First-principles data

Compound & Space group & System & experimental value & Theory & Remark & Conduction-band effective mass [m_e] \\
\hline
ordered Mo0.25W0.75S2 & Imm2 & - & - & GFN1-xTB (tight binding) & - & 0.82 \\
θ-Al2O3 & - & - & - & DFT (PBEsol) & - & 0.37 \\
InYSi2O7 & C2 & [001] axis strained uniaxially by -2% & - & DFT (PBE) & - & 0.47 \\
AlGaCu2Se4 & I-4 & - & - & GLLB-SC & - & 0.12 \\
Ti2ZrHfO8 & P2 & uniaxial strain ∥ [010]: +1.5%, transverse dimensions constant & - & DFT (r2SCAN) & - & 2.04 \\
Ca2SrF6 & I4/mmm & (001) in-plane biaxial strain of -1% & - & r2SCAN+D3(BJ) & - & 0.61 \\
defect chalcopyrite Ga2CdSe4 & - & - & electron mass 0.14 m_e (single crystal, 13 K, analysis of measured exciton spectra) & DFT (PBEsol) & - & 0.13 \\
Na2Si2Se5 & Cmcm & - & - & DFT (PBEsol) & - & 0.26 \\
AlGaCu2O4 & P-3m1 & - & - & RPBE & - & 0.49 \\
ordered Sc0.75In0.25N & Pm-3m & - & - & DFT (PBE) & - & 0.31 \\
BaHI & P4/nmm & +3.38% shear deformation between [100] and [001] & - & LDA (VWN) & - & 0.45 \\
Ga2In6Se5S3 & P3m1 & [1-100] axis strained uniaxially by -3% & - & PBE+D3(BJ) & - & 0.11 \\
GeSi2N4 & Pm & (100) in-plane biaxial strain of +0.75% & - & DFT (PBEsol) & - & 0.39 \\
GeSi5N8 & Pm & - & - & DFT (PBE) & - & 0.46 \\
Ga2CaSrH2F8 & I4/mmm & (100) in-plane biaxial strain of +1% & - & DFT (PBEsol) & doubtful & 2.98 \\
Zn2SnMgO4 & P3m1 & - & - & DFT (PBE) & - & 0.52 \\